Simulation summary

DD-r2SCANH run on gamma-GeSi₂N₄, at 2.5 GPa finished: theoretical lowest direct bandgap = 5.292 eV
HSE06 run on IrAl3 [Pm-3n] finished: theoretical band gap = 0.00 eV
MS1 run on BaCdOSe [P63mc] finished: theoretical band gap = 2.00 eV
PET-MAD-S 1.6+D3(BJ) (machine-learned potential) run on AlGaTeSe₂ [Cm, monoclinic] finished: atomic volume = 24.9 A^3/atom
r2SCAN run on ordered Si₀.₅Ge₀.₁₂₅Sn₀.₃₇₅ [P2, monoclinic], -1.2% strain applied along the [001] axis finished: atomic volume = 25.4 A^3/atom
HSE06 run on Mg₂ScTaO₆ [R3, rhombohedral], -0.75% (0001) biaxial strain finished: theoretical band gap = 6.10 eV
PBEsol run on BaSr₂As₂ [P-3m1, trigonal] finished: volumetric mass density = 4.379 g cm⁻³, average nearest-neighbour interatomic distance = 3.147 Å, lattice constant a = 5.093 Å, c-axis lattice parameter = 7.805 Å, average distance between Sr and its 11 nearest neighbours = 3.666 Å, average distance between Ba and its 11 nearest neighbours = 3.720 Å
r2SCAN run on emplectite CuBiS₂, -2.4% strain applied along the [001] axis finished: lattice constant a = 6.263 Å, unit-cell parameter b = 3.952 Å, c-axis lattice parameter = 14.11 Å, volumetric mass density = 6.402 g cm⁻³, average nearest-neighbour interatomic distance = 2.366 Å, min. Bi–1NN distance = 2.570 Å; vs measured: CuBiS2 (Pnma): a = 6.141, b = 3.919, c = 14.524 Å (powder X-ray diffraction with Si standard, on the paper's own axes); unstrained CuBiS2 (emplectite, Pnma): density 6.38 g/cm³ (298 K, specific gravity)
r2SCAN run on RbAlF₄ [P4/mmm, tetragonal] finished: theoretical lowest direct bandgap = 8.483 eV
LDA (VWN) run on L10 VPt, (001) biaxial strain, ε∥ = +2%, ε⊥ = 0 finished: density of states within about 0.2 eV of the Fermi energy = 0.827 states/eV per atom, average vF = 3.922 10⁵ m/s
r2SCAN run on CdZrO₃ [Pnma, orthorhombic], keeping the CaZrO₃ lattice finished: theoretical lowest direct bandgap = 3.056 eV
PBEsol run on Li₃Hg₂In₃Te₈ [P-4, tetragonal] finished: incompressibility = 29 GPa